Computed values

When HfMnCoGe (F-43m) is calculated with B3PW91, the theoretical band gap is 1.44 eV.
We ran HSE06 hybrid DFT on Cu2ZnSiS2Se2 (Fmm2) and found that its theoretical band gap is 1.99 eV.
When BeMgCd₂Se₄ (P-42m) is calculated with DD-RSH-CAM, the theoretical band gap is 2.95 eV.
We ran DD-PBE0 on NaScIn₂Cl₆ (R3) and found that its theoretical band gap is 5.08 eV.
We ran HSE06 hybrid DFT on AlAs (Pa-3) and found that its theoretical band gap is 1.02 eV. When AlAs (F-43m) is measured, the band gap is 2.16 eV (298 K).
We ran HISS on ZnB2O4 (C2/c) and found that its theoretical band gap is 7.74 eV.
We ran HSE03 on Mo₂S₂SeTe (P1) and found that its theoretical band gap is 0.97 eV.
When TlAlPAs (R3m) is calculated with HSE06 hybrid DFT, the theoretical band gap is 0.71 eV.
We ran HSE06 hybrid DFT on Ga4Al3PAs6 (R3m) (+1.5% uniaxial strain along [0001]) and found that its theoretical band gap is 1.70 eV.
We ran DFT (PBEsol) on CaAgP (P6₃/mmc) (remark: doubtful: the gap is so narrow that the bands may be crossed or inverted) and found that its theoretical band gap is 0.10 eV.
We ran PBEsol+D3 on Ca₂CdZn₃Te₆ (P3m1) and found that its theoretical band gap is 1.22 eV.
We ran PBEsol+DMFT on IrNiIn₄ (P4/mmm) and found that its theoretical band gap is 0.00 eV.
When In₃Ga₅Sb₈ (P3m1) is calculated with N12-SX, the theoretical band gap is 0.20 eV.
When Hg₂ZnSe₃ (Imm2) is calculated with HSE06 hybrid DFT, the theoretical band gap is 0.50 eV.
When AlInO₂ (I4mm) is calculated with DFT-LDA, the theoretical band gap is 2.27 eV.
When Ga₂BP₃ (P3m1) ((0001) in-plane biaxial strain of -0.75%) is calculated with MS2, the theoretical band gap is 1.17 eV.
When PdNi₂Al (P4/mmm) (at 5 GPa) is calculated with revTPSS, the theoretical band gap is 0.00 eV.
We ran HSE06 hybrid DFT on Pt₃S₂O₂Te₂ (Cm) (remark: doubtful: it relaxed to a cell whose proportions differ from the given one's by over 8%) and found that its theoretical band gap is 0.61 eV.
When hexagonal LiO (P63/mmc) (+2% biaxial strain in the (11-20) plane) is calculated with r2SCAN meta-GGA, the theoretical band gap is 2.70 eV. Experimentally, unstrained LiO (P63/mmc) has an optical gap of 3.0 eV (powder, 295 K, UV/Vis diffuse reflectance).
When Mg₃HgSe₄ (P-43m) is calculated with HSE06 hybrid DFT, the theoretical band gap is 2.30 eV.
When SrLaZnNbO₆ (P1) is calculated with DFT-LDA, the theoretical band gap is 3.10 eV.
We ran HSE06 hybrid DFT on B₇N₅P₂ (I-4m2) (at 20 GPa) and found that its theoretical band gap is 1.30 eV.
We ran r2SCAN meta-GGA on TiO₂ (titanium dioxide) (I4/mmm) and found that its theoretical band gap is 3.81 eV. As measured, TiO2 (phase not stated) has a band gap of 3.0 eV (298 K).
When Nb₃Te (Pm-3n) is calculated with HSE06 hybrid DFT, the theoretical band gap is 0.00 eV. When it is measured, the band gap is 0 eV (A15, a metal, no gap).